* TlCl (space group #225): DFT-PBE calculated bandgap 2.55 eV; vs experimental value: TlCl (Pm-3m): band gap 3.2 eV (single crystal, luminescence excitation spectra)
* SrCaHf2O6 (space group #123): DFT-PBEsol calculated bandgap 3.66 eV
* Tl2Ga2Se3Te (space group #156): HSE06@PBE (remark: doubtful: the step to a band edge, which was taken from another method's bands, may not hold here) calculated bandgap 0.00 eV
* InAl3N4 (space group #8), with the lattice vectors of GaAl3N4: PBE0 calculated bandgap 4.98 eV
* InGaTe2 (space group P-6m2): GW (G₀W₀@PBE) (remark: doubtful: the step to a band edge, which was taken from another method's bands, may not hold here) calculated bandgap 0.78 eV
* In4PAs2Sb (space group #160), biaxial ε_∥ = +1%, (0001) plane: DFT-PBEsol calculated bandgap 0.00 eV
* Al3PAs2 (space group #156): MS2 calculated bandgap 1.74 eV
* cubic TaC, biaxial ε_∥ = -1%, (001) plane: DFT-PBE calculated bandgap 0.00 eV
* Cd2BeSeTe2 (space group #156): DFT-HSE06 calculated bandgap 1.39 eV
* PtNiAl2 (space group P4/mmm), +3.38% shear strain between [010] and [001]: DFT-r2SCAN calculated bandgap 0.00 eV
* Cs3RbCl4 (space group #65), +2% (001) biaxial strain, out-of-plane dimension fixed: HSE06@PBE calculated bandgap 6.01 eV
* TiAl2 (space group #65), -1.2% axial strain in the [100] direction: PW91 calculated bandgap 0.00 eV